- hexagonal MnPdGe in P-62m, #189: r2SCAN E_form -0.4 eV atom⁻¹
- orthorhombic Ba2EuMg3Ag3 in Amm2, #38: PBE bulk modulus B0 28 GPa
- hexagonal HfCo3B2 in P6/mmm, #191: r2SCAN ρ 10.40 g cm⁻³, decomposition energy (negative if stable) 47 meV/atom, E_coh per atom 5.98 eV atom⁻¹, Fermi-level density of states 0.33 per eV per atom
- LiMgB in P63/mmc: r2SCAN calculated band gap 0.0 eV
- K3(CO3)F in R-3c: PBE0 calculated minimum direct band gap 6.45 eV, ρ 2.47 g cm⁻³, decomposition energy (negative if stable) 6 meV/atom
- monoclinic niobium oxide triiodide in C2, #5: HSE06 calculated minimum direct band gap 1.60 eV
- orthorhombic Mg3TeSe2 in Imm2, #44: an optimally tuned hybrid (PBE-based, with a spin-orbit correction) calculated band gap indirectness (E_dir − Eg) from the optimally tuned hybrid 0.00 eV
- orthorhombic MnFe5Zr2F25 in Pmm2, #25: r2SCAN V/N 16 A^3/atom
- NaMgF3 in Pm-3m: HSE06 E_form -3.3 eV atom⁻¹ [experiment: NaMgF3 (Pnma): formation enthalpy -1702 kJ/mol (powder, 298 K, precipitation calorimetry)]
- orthorhombic RuOF in Pmn2_1, #31, transition: Néel: r2SCAN linear response, Monte Carlo T_N (linear response) 66 K
- hexagonal KNbS2 in P6_3/mmc, #194: r2SCAN total magnetic moment per atom 0.0 μB/atom
- cubic antimony(III) oxide in Fd-3m, #227: PBE ρ 5.00 g cm⁻³, decomposition energy (negative if stable) 5 meV/atom, E_coh per atom 4.23 eV atom⁻¹ [experiment: density 5.5 g/cm³ (senarmontite, specific gravity of mineral); Sb2O3 (phase not stated): cohesive energy 4.14 eV per atom (heats of formation)]
- β-diantimony tetroxide: diffusion Monte Carlo on cohesion (with LDA's fixed nodes, against r2SCAN+rVV10) diffusion Monte Carlo correction to the cohesive energy -0.12 eV atom⁻¹
- orthorhombic Nb(BF4)F4 in Pmmn, #59: r2SCAN calculated minimum direct band gap 5.54 eV
- tetragonal lithium iron arsenide in P4/nmm, #129: r2SCAN V/N 16 A^3/atom [experiment: volume 14.94 Å³/atom (100 K, diffraction)]
- trigonal Th2CI2 in P-3m1, #164: r2SCAN+rVV10 E_form -1.1 eV atom⁻¹
- Cs2IrO3 in Immm: r2SCAN E_form -1.3 eV atom⁻¹
- orthorhombic ZnNi2O4 in Imma, #74: a study of an altermagnet's splitting in HSE06 (with r2SCAN+U's k-mesh correction) (remark: from a coarse k-mesh) average altermagnetic spin splitting (HSE06) 0.048 eV
- orthorhombic ScNiSi in Imm2, #44: r2SCAN E_form -0.9 eV atom⁻¹
- rhombohedral Ca2N3 in R-3m, #166: PBE E_form -0.6 eV atom⁻¹
- rhombohedral Cd2Ga3CrO8 in R-3m, #166: r2SCAN+U V/N 11 A^3/atom
- monoclinic Ta2V3Os2Si in Pm, #6: r2SCAN ρ 13.14 g cm⁻³, E_coh per atom 6.71 eV atom⁻¹, Fermi-level density of states 1.07 per eV per atom
- RbPoF5 in Ima2: r2SCAN V/N 17 A^3/atom
- rhombohedral barium hexafluorogermanate in R-3m, #166: r2SCAN V/N 14 A^3/atom [experiment: volume 13.63 Å³/atom (diffraction)]